According to r2SCAN+SOC, NbCa2N3 [C2/c] has a r2SCAN Eg w/ SOC of 1.44 eV.

At the r2SCAN+SOC level, V2CsAsO8 [P-3] shows a r2SCAN Eg w/ SOC of 3.04 eV.

At the r2SCAN+SOC level, SrGaAlS4 [P4/nbm] shows a r2SCAN Eg w/ SOC of 3.11 eV.

At the r2SCAN+SOC level, LaBaLiS3 [Pnma] shows a r2SCAN Eg w/ SOC of 2.18 eV.

At the r2SCAN+SOC level, Li2SrHfF8 [I-4] shows a r2SCAN Eg w/ SOC of 7.78 eV.

Measurements on TaSbO4 (Pna21) find a band gap of 3.7 eV (powder, diffuse reflectance). At the r2SCAN+SOC level, TaSbO4 [Cmc21] shows a r2SCAN Eg w/ SOC of 3.01 eV.

According to r2SCAN+SOC, CoYO3 [Pnma] has a r2SCAN Eg w/ SOC of 1.01 eV.

At the r2SCAN+SOC level, La2O2Te [P63/mmc] shows a r2SCAN Eg w/ SOC of 1.17 eV.

At the r2SCAN+SOC level, C19H15N2P [P-1] shows a r2SCAN Eg w/ SOC of 2.96 eV.

According to r2SCAN+SOC, PaS2Cl [Cmcm] has a r2SCAN Eg w/ SOC of 0.32 eV.

In the lab, Al2SrO4 (P21) shows an optical gap of 6.5 eV (onset of fundamental absorption in VUV spectra). According to r2SCAN+SOC, monoclinic Al2SrO4 has a r2SCAN Eg w/ SOC of 4.92 eV.

At the r2SCAN+SOC level, YKCs2Br6 [P21/c] shows a r2SCAN Eg w/ SOC of 4.89 eV.

According to r2SCAN+SOC, PtCs2Te2 [Immm] has a r2SCAN Eg w/ SOC of 1.13 eV.

At the r2SCAN+SOC level, UCsO3Cl [P21/m] shows a r2SCAN Eg w/ SOC of 1.65 eV.

At the r2SCAN+SOC level, GaGeF5 [Immm] shows a r2SCAN Eg w/ SOC of 3.63 eV.

At the r2SCAN+SOC level, CdSrF4 [I41/a] shows a r2SCAN Eg w/ SOC of 5.02 eV.